We ran r2SCAN on Ag3Ru3MoTa (P-6m2) (constrained to the TaMoRu3Pt3 lattice) and found that its mean nearest-neighbour distance is 2.724 Å and its mean distance between the silver site and the 12 closest atoms is 2.753 Å. When Rb2HgSnTe4 (No. 121) is calculated with r2SCAN, the cell volume per atom is 46.2 Å³/atom. When YPd<sub>5</sub>Te (P4/mmm, #123) is calculated with PET-OMat-S (machine-learned potential), the Voigt–Reuss–Hill shear modulus is 35.03 GPa, the Young's modulus (Voigt–Reuss–Hill average) is 95.28 GPa, the C<sub>11</sub> is 148.5 GPa, the C<sub>12</sub> is 92.32 GPa, the C<sub>13</sub> is 101.1 GPa and the C<sub>33</sub> is 135.8 GPa. We ran LDA on TaTi<sub>2</sub>S<sub>5</sub>Se (P3m1, #156) and found that its cell volume per atom is 18.2 Å³/atom. We ran MACE-MPA-0 (machine-learned potential) on YNi4Sn (Cmmm) (on the lattice of YNi4Ge) and found that its lowest zone-center optical phonon frequency (negative if imaginary) is 62.61 1/cm. We ran r²SCAN+D3(BJ)-ATM on Fr<sub>2</sub>HfF<sub>6</sub> (P-3m1, #164) (remark: without LO-TO splitting) and found that its ω<sub>max</sub>(Γ) is 582 1/cm. When Al<sub>7</sub>NAs<sub>6</sub> (R3, #146) is calculated with PET-OMat-S (machine-learned potential), the formation energy is -0.53 eV atom⁻¹. When hexagonal-diamond Ge (P6<sub>3</sub>/mmc, #194) (+2% uniaxial strain along [1-100]) is calculated with Tersoff (force field), the cell volume per atom is 22.9 Å³/atom. When unstrained Ge (Fd-3m) is measured, the volume is 22.63 Å³/atom (diffraction). We ran rev-vdW-DF2 on MgB (R-3m, #166) and found that its cell volume per atom is 12.8 Å³/atom. When TiPdNiIn (F-43m, #216) is calculated with r2SCAN (remark: without LO-TO splitting), the ω<sub>max</sub>(Γ) is 203 1/cm. When In<sub>3</sub>PSb<sub>2</sub> (Imm2, #44) is calculated with PBEsol, the bulk elastic modulus is 49 GPa. We ran HSE06 on Ta<sub>3</sub>MoSi<sub>2</sub> (Fmm2, #42) and found that its calculated bandgap energy is 0.00 eV. We ran rev-vdW-DF2 on Sr<sub>2</sub>Zn<sub>4</sub>AlInSi<sub>2</sub> (C2, #5) and found that its electronic density of states near the Fermi level (within about 0.4 eV) is 0.235 states/eV per atom. We ran r2SCAN on Ru<sub>2</sub>AlSn (P4/mmm, #123) and found that its longitudinal acoustic velocity (polycrystalline average) is 6.191 km/s, its polycrystalline transverse sound velocity is 3.476 km/s and its Θ<sub>D</sub> (elastic) is 468.3 K. We ran PBEsol on Ti<sub>2</sub>VC (P6<sub>3</sub>/mmc, #194) and found that its cell volume per atom is 12.9 Å³/atom. When AlB2-type TaB<sub>2</sub> (-1.2% biaxial strain in the (10-10) plane) is calculated with PET-MAD-S 1.6 (machine-learned potential) (remark: without LO-TO splitting), the ω<sub>max</sub>(Γ) is 865 1/cm.